{"formula": "Mo2Ru3", "sg": "P3m1", "xc": "DFT-r2SCAN", "average DOS within approximately ±0.2 eV of the Fermi level [states/eV per atom]": 0.884}
{"formula": "Ga5AlB2N8", "sg": "P3m1", "case": "under an applied pressure of 6 GPa", "xc": "TASK", "computed minimum direct band gap [eV]": 3.826}
{"formula": "La2Cr2CSi2", "sg": "I4/mmm", "case": "under an applied pressure of 6 GPa", "xc": "PBEsol+DMFT", "computed VBM–CBM gap [eV]": 0.0}
{"formula": "CaV2O6 (calcium metavanadate)", "sg": "C2/m", "case": "uniaxial strain ε = -1.5% along [010]", "xc": "DFT-PBEsol", "remark": "doubtful", "hole effective mass (harmonic mean over directions) [m_e]": 7.323}
{"formula": "Nb7Sn", "sg": "I4/mmm", "case": "(110) in-plane biaxial strain of -1.2%", "xc": "GFN1-xTB (tight binding)", "cell volume per atom [Å3/atom]": 18}
{"formula": "Ni3Sn4", "sg": "C2/m", "xc": "r2SCAN+rVV10", "remark": "doubtful: the average over energy may be far from the value at the Fermi level itself, and can even change the other way", "average DOS within approximately ±0.2 eV of the Fermi level [states/eV per atom]": 0.388}
{"formula": "LuAsO3", "sg": "R3m", "xc": "DFT (LDA)", "single-crystal elastic constant C33 [GPa]": 75.31, "single-crystal elastic constant C44 [GPa]": 21.77, "Poisson's ratio (Voigt–Reuss–Hill average)": 0.364, "longitudinal sound speed in the polycrystalline material [km s⁻¹]": 4.358, "transverse acoustic velocity vT in polycrystalline form [km s⁻¹]": 2.014, "elastic-constant Debye temperature TD [K]": 269.9}
{"formula": "Mg2GeO4", "sg": "I-42d", "case": "+1.5% biaxial strain in the (001) plane", "xc": "HSE06+BSE", "real part of the complex refractive index at 589 nm with excitonic effects": 1.785, "experimental value": "unstrained Mg2GeO4 (Fd-3m): refractive index 1.769 (powder, at 589 nm, grain immersion in white light)"}
{"formula": "FeGa6Ge2", "sg": "P-62m", "case": "constrained to the FeAl6Ge2 lattice", "xc": "DFT-r2SCAN", "average DOS within approximately ±0.2 eV of the Fermi level [states/eV per atom]": 0.281, "VRH shear modulus G [GPa]": 38.51, "Young's modulus (Voigt–Reuss–Hill average) [GPa]": 102.7, "single-crystal elastic constant C11 [GPa]": 171.3, "single-crystal elastic constant C12 [GPa]": 108.6, "single-crystal elastic constant C13 [GPa]": 52.83}
{"formula": "SrMgAg2In2", "sg": "P-3m1", "case": "+0.5% biaxial strain in the (0001) plane", "xc": "DFT-r2SCAN", "cell volume per atom [Å3/atom]": 25}
{"formula": "Hf3SSe2Te3", "sg": "P3m1", "xc": "TPSS", "remark": "doubtful: it includes the strain energy of another functional's geometry", "formation enthalpy [eV/atom]": -1.1}
{"formula": "Rb2LiAsF6", "sg": "Fm-3m", "case": "uniaxial strain ε = -1.2% along [001]", "xc": "DFT-HSE06", "remark": "doubtful", "hole effective mass (harmonic mean over directions) [m_e]": 2.445}
{"formula": "Hf3TiRh4Si4", "sg": "P-1", "xc": "DFT-PBEsol", "cell volume per atom [Å3/atom]": 15}
{"formula": "Mn3B4", "sg": "Immm", "case": "under an applied pressure of 16 GPa", "xc": "DFT-r2SCAN", "average DOS within approximately ±0.2 eV of the Fermi level [states/eV per atom]": 0.315, "spin polarization ratio near the Fermi energy [%]": -4.24, "highest spin magnetic moment among all atomic sites [Bohr magnetons]": 2.343, "experimental value": "Mn3B4 (orthorhombic, Immm) at ambient pressure: ordered moment 0.44 μB (for Mn, 4.2 K, Mn II site)"}
{"formula": "Li2MnCl4", "sg": "I-4", "case": "spins up-up-down", "xc": "DFT-PBEsol", "computed VBM–CBM gap [eV]": 2.8}
{"formula": "BaZnMnO4", "sg": "Fmm2", "xc": "DFT-r2SCAN", "remark": "doubtful", "hole effective mass (harmonic mean over directions) [m_e]": 1.485}
{"formula": "Cd2SSe", "sg": "Cccm", "xc": "DFT-r2SCAN", "cell volume per atom [Å3/atom]": 22}
{"formula": "NaLaTi2O6 (sodium lanthanum titanate)", "sg": "R3", "xc": "optB88-vdW", "cell volume per atom [Å3/atom]": 12}
{"formula": "Fe (elemental iron)", "sg": "Fm-3m", "case": "sheared by +3.6% between the [001] and [110] axes", "xc": "EAM (force field)", "strain energy [meV per atom]": 3.501, "σ_shear [GPa]": 2.648}
{"formula": "AuSn2Sb3", "sg": "Cc", "xc": "PET-OMat-S (machine-learned potential)", "formation enthalpy [eV/atom]": 0.0}
{"formula": "PtSe2 (platinum(IV) selenide)", "sg": "Pa-3", "xc": "rev-vdW-DF2", "average DOS within approximately ±0.4 eV of the Fermi level [states/eV per atom]": 0.615}
{"formula": "MgGa2O4", "sg": "R3m", "xc": "optB88-vdW", "cell volume per atom [Å3/atom]": 11}
{"formula": "BeZn4S3Se2", "sg": "I-4m2", "xc": "DFT-PBEsol", "compression modulus [GPa]": 73}
{"formula": "Ga5Al3Se7S", "sg": "P3m1", "case": "sheared by +4.5% between the [11-20] and [0001] axes", "xc": "rev-vdW-DF2", "hole effective mass (harmonic mean over directions) [m_e]": 0.342, "strain energy [meV per atom]": 1.270, "σ_shear [GPa]": 0.320}
{"formula": "SmB5C", "sg": "P4mm", "xc": "DFT-HSE06", "magnetic moment [μB/atom]": 0.8}
{"formula": "LaAgSeSO8", "sg": "P3m1", "xc": "DFT-PBEsol", "cell volume per atom [Å3/atom]": 16}
{"formula": "HfTaMn2", "sg": "I41/amd", "xc": "DFT-PBEsol", "magnetic moment [μB/atom]": 0.1}
{"formula": "SrOsFeO6", "sg": "P-31m", "xc": "mBEEF", "remark": "not the ground state", "average DOS within approximately ±0.4 eV of the Fermi level [states/eV per atom]": 0.403, "spin polarization ratio near the Fermi energy [%]": -25.11, "highest spin magnetic moment among all atomic sites [Bohr magnetons]": 2.253}
{"formula": "Nb2Cu3Al", "sg": "P63/mmc", "xc": "vdW-DF2", "computed VBM–CBM gap [eV]": 0.0}
{"formula": "Co5WSi4", "sg": "P4/mmm", "xc": "DFT-r2SCAN", "formation enthalpy [eV/atom]": -0.3}
{"formula": "V8Cr", "sg": "I4/mmm", "xc": "DFT-PBEsol", "cell volume per atom [Å3/atom]": 13}
{"formula": "CaAuAl4Ge2", "sg": "R-3m", "xc": "PET-OMat-S (machine-learned potential)", "single-crystal elastic constant C44 [GPa]": 30.69, "Poisson's ratio (Voigt–Reuss–Hill average)": 0.312, "longitudinal sound speed in the polycrystalline material [km s⁻¹]": 4.711, "transverse acoustic velocity vT in polycrystalline form [km s⁻¹]": 2.462, "elastic-constant Debye temperature TD [K]": 298.8}